Computed values

GFN1-xTB (tight binding) gives Ti3O (space group R32) (at 8 GPa) a calculated band gap of 0.00 eV.
r2SCAN predicts that BaLuAgS3 (space group Cmcm) (+1% biaxial strain in the (001) plane) has a longest Ag–neighbour distance in the first coordination sphere of 2.535 Å and an out-of-plane strain normal to (001) of -0.533 %.
GFN1-xTB (tight binding) predicts that GaAl3SbAs3 (space group P3m1) has a volume per atom of 23.2 Å³/atom.
r2SCAN gives dibarium germanate (Ba₂GeO₄) (space group I4/mmm) a ρ_calc of 6.567 g/cm³, an average distance from each atom to its closest neighbor of 2.156 Å, an a-axis lattice constant of 3.993 Å and a mean distance d_avg of the 9 nearest atoms from the Ba site of 2.781 Å. Measurements on Ba2GeO4 (orthorhombic, Pnma) find a density of 5.71 g/cm³.
PET-OMat-S (machine-learned potential) predicts that Al2SiO5 (space group Pnnm) (at 8 GPa) has a volume per atom of 10.5 Å³/atom. When Al2SiO5 (Pnnm) at ambient pressure is measured, the volume is 10.71 Å³/atom (295 K, diffraction).
HISS predicts that Hf₄Mn (space group I4/m) (cell parameters taken from Ta₄Mn) has a calculated band gap of 0.00 eV.
PBEsol predicts that CuSiP₂ (space group I-42d) (-3.6% [100] uniaxial strain, lateral dimensions fixed) has a calculated band gap of 0.00 eV.
r2SCAN+D3(BJ) gives C₆H₄BrNO (space group P2₁) (remark: without LO-TO splitting) an ω_max(Γ) of 3225 cm⁻¹.
r2SCAN+SOC gives Sc₈AsP₃S₄ (space group R-3m) an electronic density of states near the Fermi level (within about 0.4 eV) of 0.367 states/eV per atom.
r2SCAN gives Mg₂Zn₃SSe₄ (space group R3m) ((10-10)-plane biaxial strain: +3%) a mh* (harmonic average over directions) of 0.415 m_e, a strain energy per atom of 12.98 meV per atom and a mean in-plane stress (negative in compression) of 2.951 GPa.
PBEsol gives Ti5Al2C3 (space group R-3m) (+2% biaxial strain in the (11-20) plane) an electronic density of states near the Fermi level (within about 0.2 eV) of 0.343 states/eV per atom, a strain energy per atom of 11.08 meV per atom and a mean in-plane stress (negative in compression) of 6.689 GPa.
PBEsol predicts that ordered PbGe₀.₂₅Si₁.₇₅ (space group P3m1) has a volume per atom of 25.4 Å³/atom.